Computed values

## trigonal BaZrTeO6 [#163], T = 600 K
r²SCAN results
lattice thermal conductivity κ_L: 2.1 W/m·K
κ_lat without phonon-isotope scattering: 2.1 W/m·K
lattice thermal conductivity at a grain size of 100 nm: 1.8 W/m·K
lattice thermal diffusivity: 0.87 mm²/s
isochoric volumetric heat capacity: 2.36 MJ/(m³ K)
heat-capacity-weighted anharmonic phonon linewidth as a percentage of frequency: 3.3

## trigonal zirconium tungsten molybdenum oxide (ZrWMoO8) [#156]
r²SCAN results
powder d_eff: 0.34 pm/V
largest second-harmonic generation d coefficient for all-parallel polarisations: 0.65 pm/V
Miller's rule coefficient Δ: 0.016 pm/V

## NaNiIO6 [P312], at 600 K
r²SCAN results
lattice thermal conductivity κ_L: 5.8 W/m·K
κ_lat without phonon-isotope scattering: 5.9 W/m·K
lattice thermal conductivity at a grain size of 100 nm: 4.7 W/m·K
lattice thermal diffusivity: 1.9 mm²/s
isochoric volumetric heat capacity: 3.09 MJ/(m³ K)
heat-capacity-weighted anharmonic phonon linewidth as a percentage of frequency: 2.5

## tetragonal zirconium nickel phosphide (ZrNi4P2) [#136]
r²SCAN results
per cent change in a-axis length for a unit-cell volume change of 1 per cent: 0.37
Δc/c (%) per 1% ΔV/V: 0.27

## cubic strontium yttrium niobium oxide (Sr2YNbO6) [#201]
r²SCAN results
atomic volume: 14 Å^3/atom
experiment: Sr2YNbO6 (P21/c): volume 14.05 Å³/atom (293 K, diffraction)

## tetragonal AgInGeSe4 [#82], mobile electrons
r2SCAN with spin–orbit coupling results
thermopower at 300 K for a doping level of 1e+18 cm⁻³: -256 μV/K
thermopower at 300 K for a doping level of 1e+19 cm⁻³: -96 μV/K
thermopower at 300 K for a doping level of 1e+20 cm⁻³: -27 μV/K

## hexagonal zinc telluride (ZnTe) [#181]
HSE06 with spin–orbit coupling results
S (undoped, 900 K): -225 μV/K

## orthorhombic barium strontium magnesium selenide (BaSrMgSe3) [#62], T = 600 K
r2SCAN+rVV10 results
size of cubic forces relative to harmonic forces in per cent for classical thermal motion: 27
percent of heat-carrying phonon scattering due to four-phonon processes: 16
percent of lattice heat conduction due to interband phonon tunneling: 23